DFT results

Calculations on CaGa2O4 in C2 with DFT-r2SCAN yield a volume of 13.6 Å^3/atom. Experiment gives CaGa2O4 (P21/c) a volume of 13.29 Å³/atom (diffraction).
Calculations on TlSe-type InGaTe2 with r2SCAN+rVV10 yield a formation energy per atom of -0.35 eV atom⁻¹.
Calculations on wurtzite LiBr in P63mc with r2SCANh yield a calculated smallest valence-to-conduction band separation at the same k-point of 6.26 eV, a crystal density of 2.88 g/cc and a decomposition energy ΔE_d (compound minus competing phases) of -946 meV/atom. Measurements on LiBr (rock salt, Fm-3m) find a band gap of 7.6 eV (mostly low-temperature values) and a density of 3.468 g/cm³ (300 K, X-ray density).
With evGW0, we obtain for C6H8N10 in P21/c a calculated band-gap energy of 5.57 eV.
Calculations on cryolite-type Na3YCl6 with diffusion Monte Carlo on cohesion (with LDA's fixed nodes) yield a DMC atomization energy per atom of 3.872 eV atom⁻¹.
Calculations on SrCa2(CO3)3 in P31c with DFT-r2SCAN yield a magnetic moment per atom of 0.00 μB per atom.
Calculations on Ba4SbAsO in I4mm with DFT-HSE06 yield a calculated band-gap energy of 1.20 eV.
With r2SCAN+rVV10, we obtain for Pd2S3 in Pmmn a volume of 21.2 Å^3/atom.
With DFT-r2SCAN, we obtain for the (0001) facet of Co3Zn2Ge2 in R-3m a work function of 4.08 eV.
Calculations on the (10-10) facet of Ni3Si in P63/mmc (treated as non-magnetic) with DFT-r2SCAN yield a work function of 4.71 eV.
With HSE06+D3, we obtain for Zn2TeSe in P-4m2 a calculated smallest valence-to-conduction band separation at the same k-point of 2.03 eV, a calculated band gap with SOC of 1.78 eV, a crystal density of 5.65 g/cc and a decomposition energy ΔE_d (compound minus competing phases) of 24 meV/atom. In the lab, ZnSe0.5Te0.5 (alloy, F-43m) shows a band gap of 2.3 eV and a band gap of 2.12 eV.
Calculations on the (101) surface of Ti5NbC5 in C2/m with DFT-r2SCAN yield a surface energy of 1.88 J/m^2.
With DFT-r2SCAN, we obtain for β-Cu2V2O7 a volume of 13.3 Å^3/atom. Experiment gives Cu2V2O7 (C2/c) a volume of 13.30 Å³/atom (diffraction).
With DFT-r2SCAN, we obtain for Sc3GeS2 in Immm a volume of 18.9 Å^3/atom.
With DFT-r2SCAN, we obtain for 5H-BaVO3 a shear modulus μ of 65 GPa and a Young's modulus of 165 GPa.
Calculations on CsRbSe3 in Cmc21 with AFQMC on cohesion (against r2SCAN+rVV10) yield a ΔE_coh (AFQMC − DFT) of -0.08 eV atom⁻¹.
With DFT-r2SCAN, we obtain for YFe2Si2 in I4/mmm a crystal density of 5.47 g/cc, a decomposition energy ΔE_d (compound minus competing phases) of -33 meV/atom, a cohesive energy of 5.14 eV atom⁻¹ and an electronic density of states at the Fermi level N(E_F) of 0.27 per eV per atom.
Calculations on SrSi7N10 in Pc with r2SCAN+rVV10 yield a crystal density of 3.34 g/cc, a decomposition energy ΔE_d (compound minus competing phases) of 22 meV/atom and a cohesive energy of 6.01 eV atom⁻¹.
With r2SCAN+rVV10, we obtain for K2Sr3Br8 in C2/m a magnetic moment per atom of 0.00 μB per atom.
With spin-polarised G₀W₀@HSE06, we obtain for Mg3FeO4 in C2/m a height of the lowest empty d state above the conduction band bottom from one-shot GW on top of HSE06 of 0.24 eV.
Calculations on HfVO4 in C2/m with r2SCAN+U yield a bulk elastic modulus of 152 GPa.
Calculations on LaAgNb2O7 in P4/mmm with DFT-HSE06 yield a calculated smallest valence-to-conduction band separation at the same k-point of 3.33 eV.
Calculations on Y3CoO6 in Cmc21 with DFT-HSE06 yield a formation energy per atom of -3.11 eV atom⁻¹.
Calculations on the (21-30) facet of β-Si3N4 with DFT-r2SCAN yield a surface energy of 2.44 J/m^2. Measurements on Si3N4 (phase not stated) find a mean surface energy of 1.8 J/m² (powder, clean, not oxidised).